r2SCAN predicts that In₂SrGe₂O₈ [P3̄] has a cell volume per atom of 16.9 Å3/atom.
PBEsol predicts that CoRuCaSi₂ [I4̄m2] has a cell volume per atom of 15.6 Å3/atom.
r2SCAN gives AgBC4N4 [P-43m] a cell volume per atom of 18.9 Å3/atom.
PBEsol gives Sn₂Co [I4/mcm] a cell volume per atom of 17.7 Å3/atom. As measured, it has a volume of 18.42 Å³/atom (diffraction).
PET-OMat-S (machine-learned potential) predicts that Al₄RuCo₅WTi [Pmmm] has a cell volume per atom of 12.7 Å3/atom.
rVV10 predicts that SiS [C2/m] has a cell volume per atom of 23.8 Å3/atom.
r2SCAN gives Ba₂SiS₄ [Ama2] a cell volume per atom of 28.6 Å3/atom.
r2SCAN gives AlGa₃P₂Sb₂ [P3m1] a cell volume per atom of 24.5 Å3/atom.
PBEsol gives RbCaCO3F [P-6m2] a cell volume per atom of 14.8 Å3/atom. Measurements on RbCaCO3F (P-62m) find a volume of 15.51 Å³/atom (293 K, diffraction).
PBEsol predicts that MgCa₅Te₆ [C2/m] has a cell volume per atom of 30.4 Å3/atom.
r2SCAN gives InAu₂SbBi₂ [Cm] (remark: doubtful: it relaxed to a cell whose proportions differ from the given one's by over 8%) a cell volume per atom of 27.2 Å3/atom.
PBEsol predicts that CsLaSeTe [R3m] has a cell volume per atom of 38.1 Å3/atom.
PET-OMat-S (machine-learned potential) gives Al₃Ni₂IrY₃ [P6̄2m] a cell volume per atom of 18.7 Å3/atom.
r2SCAN gives In2Sn [C2/m] a cell volume per atom of 26.8 Å3/atom.
PBEsol predicts that TaGe2 [P6222] has a cell volume per atom of 15.8 Å3/atom. When it is measured, the volume is 15.79 Å³/atom (diffraction).
SevenNet-0+D3(BJ) (machine-learned potential) gives Zn₂SrK₂Se₂S₂ [Cm] a cell volume per atom of 25.9 Å3/atom.
r2SCAN gives NiCo₄Rh₂Ir [I4/mmm] a cell volume per atom of 12.4 Å3/atom.
PBEsol predicts that K₂RbFrBr₃Cl [Pm] has a cell volume per atom of 38.5 Å3/atom.
PBEsol gives CaLi₂Br₄ [C2/m] a cell volume per atom of 27.8 Å3/atom.
PBEsol predicts that AlRbSe₂ [Ama2] has a cell volume per atom of 34.7 Å3/atom.
PET-OMat-S (machine-learned potential) gives Al₆Rh₅Ru [Immm] a cell volume per atom of 13.5 Å3/atom.
PET-OMat-S (machine-learned potential) predicts that Zn₂Co₂ZrHf [Pm] has a cell volume per atom of 15.3 Å3/atom.
r2SCAN gives ScBi₂YO₆ [P1] a cell volume per atom of 15.2 Å3/atom.
rigid-ion Morse (force field) gives TiO₂ [P6₃/mmc] a cell volume per atom of 23.3 Å3/atom. In experiments on TiO2 (P42/mnm), the volume is 10.41 Å³/atom (diffraction).
SevenNet-0 (machine-learned potential) predicts that TcCaSrBaO₆ [I4̄] has a cell volume per atom of 14.7 Å3/atom.
PBEsol predicts that CoPtNiCuAl4 [I4mm] has a cell volume per atom of 12.6 Å3/atom.
MACE-MPA-0 (machine-learned potential) predicts that AgAl7 [R-3m] has a cell volume per atom of 16.6 Å3/atom.
HSE06 predicts that CuScSe₂ [P3m1] has a cell volume per atom of 21.2 Å3/atom.
PET-MAD-S 1.6 (machine-learned potential) gives IrPTe [Pbca] a cell volume per atom of 19.0 Å3/atom.
r2SCAN predicts that Ni₄Co₄Ti₃Sc [Cm] (remark: doubtful) has a cell volume per atom of 12.6 Å3/atom.
r2SCAN+D3(BJ) predicts that Al₄PtCuMo₈Nb₂ [Cm] has a cell volume per atom of 15.1 Å3/atom.
r2SCAN gives Hg₂Cd₅MgSe₈ [Cm] a cell volume per atom of 28.7 Å3/atom.